Simulation summary

W3Mo in Cmmm, Cr substituting for Mo, 11.1% Cr
functional: PBEsol
density of states N(E) averaged over approximately E<sub>F</sub> ± 0.4 eV: 0.539 states/eV per atom

AgInSn in Cm, (010) surface, 6.4 Å film
functional: PBE
WF: 4.09 eV

Ca<sub>2</sub>Zn<sub>2</sub>S<sub>3</sub>Se(11-20) slab in P3m1, 10.4 Å thick film
functional: PBE
surface energy γ: 0.28 J m⁻²

molysite (FeCl3) in R-3, sheet, 2 layers
functional: rev-vdW-DF2
remark: not the ground state
magnetization M: 1.25 μB/atom

L10 AuCu(110) slab in P4/mmm, 12.1 Å thick film
functional: RPBE
calculated band gap: 0.00 eV

Si<sub>6</sub>CGe<sub>5</sub> in Cm, gallium substitutional on silicon (site 3 of 6), 1/18 substitution
functional: PET-OMat-S (machine-learned potential)
substitution energy: 0.12 eV

trigonal Te(0001) slab in P3<sub>1</sub>21, 11.9 Å thick film
functional: PBE
remark: doubtful
average nearest-neighbor distance ⟨d<sub>NN</sub>⟩: 3.104 Å
separation of the film's two opposite outermost atomic planes: 9.441 Å
minimum interatomic distance: 3.103 Å

ε-Bi<sub>2</sub>O<sub>3</sub>
functional: PBEsol
atomic volume: 17.5 Å^3/atom
lab value: volume 17.62 Å³/atom (293 K, diffraction)

SnGeBi<sub>3</sub>SbSe<sub>8</sub>, nanosheet
functional: r2SCAN
remark: doubtful
electron affinity χ: 5.56 eV

MgBe<sub>3</sub>O<sub>4</sub> in Cm
functional: PBE
bulk modulus: 170 GPa

D022 TaAl3 in I4/mmm, (100) surface, 5.8 Å film
functional: PBEsol
calculated band gap: 0.00 eV
lab value: bulk TaAl3 (I4/mmm): band gap 0 eV (metallic, no gap)

Ga<sub>2</sub>AlN<sub>3</sub> in Cm, phosphorus substitutional on nitrogen (site 3 of 6), 1/18 substitution
functional: PBEsol
calculated width of the largest electronic gap close to E<sub>F</sub>: 1.872 eV
calculated energy gap between occupied and unoccupied states: 1.872 eV
lab value: Ga2AlN3 (alloy, P63mc): band gap 4.09 eV (film, photoluminescence peak)

δ′-NbN(10-10) slab in P6<sub>3</sub>/mmc, 7.7 Å thick film
functional: r2SCAN
density of states N(E) averaged over approximately E<sub>F</sub> ± 0.2 eV: 0.427 states/eV per atom

PbTiBr<sub>6</sub> in R3, nanosheet, 2-layer-thick film
functional: rSCAN
calculated band gap: 1.61 eV

Li<sub>2</sub>AuGa(110) slab in F-43m, 8.7 Å thick film
functional: PBEsol
density of states N(E) averaged over approximately E<sub>F</sub> ± 0.2 eV: 0.293 states/eV per atom

ordered Al<sub>0.5</sub>In<sub>0.5</sub>N in P4/mmm
functional: PBEsol
remark: doubtful: the cell and its end members may not have kept one structure
enthalpy of mixing ΔH<sub>mix</sub> from the Fm-3m end members AlN and InN: 285.7 meV per atom

Li<sub>2</sub>MgC<sub>2</sub>O<sub>6</sub> in P-1
functional: PBE
remark: doubtful
CBM effective mass: 1.82 m₀

TaAl in P4/mmm, neutral nitrogen interstitial, Ta-rich environment, 32 atoms per supercell
functional: MACE-MPA-0 (machine-learned potential)
ΔE<sub>f</sub>: -1.37 eV

ordered Zr<sub>0.25</sub>Hf<sub>0.75</sub>O<sub>2</sub>(100) slab in Cmmm, 3.4 Å thick film
functional: PBEsol
surface energy γ: 2.11 J m⁻²

MgZn5O6 in C2, (100) surface, 4.8 Å film
functional: PBE+D3(BJ)
electron affinity χ: 4.13 eV

r-BN in R3m
functional: HSE06
calculated band gap: 5.43 eV
lab value: optical gap 5.95 eV (3-layer polytype, 8 K, micro-photoluminescence)

BiSbI<sub>6</sub> in R3, nanosheet, 2-layer-thick film
functional: PBE+D3(BJ)
average nearest-neighbor distance ⟨d<sub>NN</sub>⟩: 3.043 Å
vertical distance between the top and bottom atoms: 10.49 Å
average spacing between adjacent layers: 6.887 Å

W<sub>2</sub>MoSi<sub>6</sub>(100) slab in C2/m, 15.7 Å thick film
functional: PBEsol
calculated band gap: 0.00 eV

stishovite (SiO<sub>2</sub>) in P4<sub>2</sub>/mnm, (001)-oriented surface, 9.4 Å thick film
functional: PBEsol
surface energy γ: 2.93 J m⁻²
lab value: SiO2 (amorphous): mean surface energy 0.26 J/m² (296 K, total surface energy (enthalpy), heat of solution)